At the HSE06@PBE level, alpha-Ga2O3 [R-3c] (-1% uniaxial strain along [0001]) shows a computed band gap of 4.43 eV. Measurements on unstrained Ga2O3 (α, corundum, R-3c) find a band gap of 5.1 eV.
According to PBE0, Ga4PAs3 [Pc] (+3% biaxial strain in the (010) plane) has a computed band gap of 1.80 eV. As measured, Ga4PAs3 (alloy, F-43m) has a band gap of 1.72 eV (film, photoluminescence).
At the DFT-r2SCAN level, FeMn₂PtNi₄ [P4mm, #99] shows a computed band gap of 0.00 eV.
At the DFT-r2SCAN level, Ir3Pd [Pm-3m] (on the lattice of Ni3Pd) shows a computed band gap of 0.00 eV.
At the HSE06@PBE level, SnSi₅C₆ [P3m1, #156] (+4.5% uniaxial strain along [0001]) shows a computed band gap of 1.40 eV.
At the GLLB-SC level, Na₂LiClBr₂ [P3m1, #156] shows a computed band gap of 7.97 eV.
According to DFT-HSE06, Mg₃CdO₄ [Pm-3m, #221] (+2% biaxial strain in the (110) plane, other dimensions held) has a computed band gap of 2.50 eV.
According to DFT-PBEsol, Zr₃Nb₂C₅ [I4/mmm, #139] has a computed band gap of 0.00 eV.
At the DFT (LDA) level, rhombohedral germanium monoselenide shows a computed band gap of 0.42 eV. Measurements on GeSe (Pnma) find a band gap of 1.0 eV (single crystal, optical absorption).
At the optB88-vdW level, Ti₃HfCN₃ [R3m, #160] (+1% biaxial strain in the (0001) plane) shows a computed band gap of 0.00 eV.
At the GLLB-SC level, GaAl₂PAs₂ [P3m1, #156] (-0.5% uniaxial strain along [0001]) shows a computed band gap of 2.24 eV.
According to DFT-HSE06, gallium(III) phosphide (GaP) has a computed band gap of 2.34 eV. Experimentally, it has a band gap of 2.24 eV (300 K).
According to revPBE, ZrMoN₂ [P-3m1, #164] (on the lattice of TiMoN2) has a computed band gap of 0.00 eV.
At the WC level, Sr₂TiNbO₆ [P4/mmm, #123] (-3% biaxial strain in the (001) plane) shows a computed band gap of 0.00 eV.
At the HSE06@PBE level, GeBi₄Te₇ [P-3m1, #164] (-1.5% uniaxial strain along [1-100]) shows a computed band gap of 0.70 eV. When unstrained GeBi4Te7 (layered, alternating Bi2Te3 quintuple and GeBi2Te4 septuple layers, PbBi4Te7 type, P-3m1) is measured, the band gap is 0.17 eV (single crystal, 23 K, ARPES).
According to r2SCAN0, fluorite cerium dioxide (-2% biaxial strain in the (111) plane) has a computed band gap of 4.71 eV. In experiments on unstrained CeO2 (Fm-3m), the band gap is 3.19 eV.
At the DFT-r2SCAN level, manganese(II) selenide (MnSe) [R-3m, #166] shows a computed band gap of 1.27 eV. In experiments on MnSe (NaCl type, Fm-3m), the band gap is 2.5 eV.
At the DFT-PBEsol level, PbMg₂SeTe₂ [Cm, #8] (on the lattice of PbCd2SeTe2) shows a computed band gap of 1.23 eV.
At the DFT-PBEsol level, IrCo [R-3m, #166] (-2.4% biaxial strain in the (0001) plane, other dimensions held) shows a computed band gap of 0.00 eV.
According to HSE06@PBE, Cd₃ZnS₂Se₂ [Pm, #6] (+1.5% uniaxial strain along [010], other dimensions held) has a computed band gap of 1.44 eV.
According to DFT-HSE06, Ba₂TiSnO₆ [P4/mmm, #123] (+0.75% biaxial strain in the (001) plane) has a computed band gap of 3.38 eV.
According to HSE06@PBE, GeSiO4 [P-3m1] (at 6 GPa) has a computed band gap of 6.07 eV.
According to GW (G0W0 from PBEsol), Si2N2O [Cmc21] has a computed band gap of 7.07 eV.
According to revTPSS, InGaAs₂ [P3m1, #156] (on the lattice of InGaSb2) has a computed band gap of 0.00 eV. Experimentally, unstrained Ga0.5In0.5As (alloy, F-43m) has a band gap of 0.75 eV.